First-principles data

C$_8$H$_6$Cl$_2$N$_2$ (space group Pca2$_1$) | MS-PBEl | theoretical electronic band gap: 3.42 eV; vs measured: optical gap 3.8 eV (single crystal, along b, 294 K, polarized transmittance)
AgLaCaS$_2$Se (space group Cmcm), keeping the PbLaAgS$_2$Se lattice | optB86b-vdW | theoretical electronic band gap: 1.83 eV
BiBaK (space group F$\bar{4}$3m) | r2SCAN | theoretical electronic band gap: 1.12 eV
Mn3Pt2Fe3 (space group R-3m), at 4.5 GPa | HSE06 (remark: not the ground state) | theoretical electronic band gap: 0.00 eV
C$_3$H$_3$BrN$_2$Se$_3$ (space group P2$_1$/m) | r2SCAN+rVV10 | theoretical electronic band gap: 1.49 eV
C$_{14}$H$_{14}$N$_4$O$_4$ (space group P$\bar{1}$), at a pressure of 1 GPa | r2SCAN+D3(BJ) | theoretical electronic band gap: 1.88 eV
Mn3AuN (space group P-4m2) | vdW-DF-C09 | theoretical electronic band gap: 0.00 eV
Au$_5$Ag$_2$ (space group R$\bar{3}$m) | PBEsol | theoretical electronic band gap: 0.00 eV
Cu2CdSnS4 (space group Aem2) | HSE06 | theoretical electronic band gap: 0.00 eV; vs measured: Cu2CdSnS4 (tetragonal, I-42m): band gap 1.39 eV
MoWGe4 (space group Cmmm), at 8 GPa | r2SCAN | theoretical electronic band gap: 0.00 eV
delafossite CuScO$_2$ (space group R$\bar{3}$m) | HSE06 | theoretical electronic band gap: 3.66 eV; vs measured: optical gap 3.88 eV (3-layer polytype, powder, UV-vis absorption spectra)
C$_6$Cl$_2$N$_4$S$_2$ (space group P2$_1$/c), at a pressure of 2 GPa | rVV10 | theoretical electronic band gap: 0.76 eV
MnCoNi2 (space group Pmmm), +0.75% biaxial strain in the (001) plane | LDA | theoretical electronic band gap: 0.00 eV
Co$_3$Fe$_3$Mn (space group Fmm2), +2.4% axial strain along [010] at fixed cross-section | HSE06 | theoretical electronic band gap: 0.00 eV
AuIn$_3$Sr$_4$N$_4$ (space group I4mm), (001) biaxial strain, ε = -1.5% | HSE06 | theoretical electronic band gap: 0.00 eV
V2Al (space group I4/mmm) | AM05 | theoretical electronic band gap: 0.00 eV
MgCa$_5$Te$_5$S (space group Cm) | HSE06 | theoretical electronic band gap: 2.39 eV
PbTh (space group Pm$\bar{3}$m) | PBEsol+SOC | theoretical electronic band gap: 0.00 eV
LaCaSe$_2$ (space group P4/mmm), (001) biaxial strain, ε = -0.75% | HSEsol+SOC | theoretical electronic band gap: 0.00 eV
CuCoRhTi (space group F$\bar{4}$3m) | PBEsol+SOC | theoretical electronic band gap: 0.00 eV
IrO$_2$ (iridium oxide) (space group P4$_2$/mnm), under +3.38% shear between [100] and [001] | PBEsol+SOC | theoretical electronic band gap: 0.00 eV; vs measured: unstrained IrO2 (rutile, P42/mnm): band gap 0 eV (metallic, no gap)
Sn$_3$GaIn$_2$Ag$_2$ (space group C222) | HSEsol (remark: doubtful: it relaxed to a cell whose proportions differ from the given one's by over 8%) | theoretical electronic band gap: 0.00 eV
W$_3$Ti (space group Immm) | PBEsol+DMFT | theoretical electronic band gap: 0.00 eV
RuNdCa$_2$O$_6$ (space group Fm$\bar{3}$m) | PBEsol (remark: doubtful) | theoretical electronic band gap: 0.00 eV